{"compound": "Pd3In2S2", "space_group": "R-3m", "method": "GGA-PBEsol", "minimum optical phonon frequency ω_min at the Γ point (imaginary modes negative) [1/cm]": 59.73, "ab-plane electron-phonon resistivity at 300 K [uOhm cm]": 48.64, "c-axis electron-phonon resistivity at 300 K [uOhm cm]": 64.65, "electron-phonon coupling strength λ": 0.355, "electron mean free path (EMFP) at 300 K [nm]": 7.226}
{"compound": "rock-salt cadmium(II) oxide", "experimental value": "highest zone-centre phonon 262 cm⁻¹ (rocksalt, infrared measurements)", "method": "HSE", "remark": "without LO-TO splitting", "highest phonon wavenumber at q = 0 (without LO–TO splitting) [1/cm]": 249}
{"compound": "TlIrTe2", "space_group": "P-3m1", "method": "SG4", "Debye characteristic temperature from elastic data [K]": 169.3}
{"compound": "RbK3S2", "space_group": "P-4m2", "system": "lattice parameters set to CsK3S2 values", "method": "GGA-PBEsol", "calculated band gap E_g [eV]": 2.09}
{"compound": "Sr2Ca2Ru4SiGe3", "space_group": "I4mm", "method": "PET-OMAD-S (machine-learned potential)", "bulk modulus B_0 [GPa]": 54}
{"compound": "fergusonite yttrium tantalate", "space_group": "C2/c", "system": "at 4.5 GPa", "experimental value": "YTaO4 (C2/c) at ambient pressure: optical gap 5.0 eV (single crystal, absorption edge from Tauc plots of polarized transmittance)", "method": "MVS", "calculated minimum direct band gap [eV]": 5.085}
{"compound": "gallium monoxide (GaO)", "space_group": "Immm", "system": "(001) plane strained biaxially by +1.5%", "method": "GGA-PBEsol", "cell parameter a [Å]": 3.327, "unit cell dimension b [Å]": 4.034, "c-axis length [Å]": 8.167, "D_calc [g cm⁻³]": 5.195, "average nearest-neighbor distance [Å]": 1.955, "d_min(O–first shell) [Å]": 1.955}
{"compound": "HgZnSSe", "space_group": "R3m", "system": "(0001) plane strained biaxially by -0.5%", "method": "r²SCAN", "minimum optical phonon frequency ω_min at the Γ point (imaginary modes negative) [1/cm]": 18.44}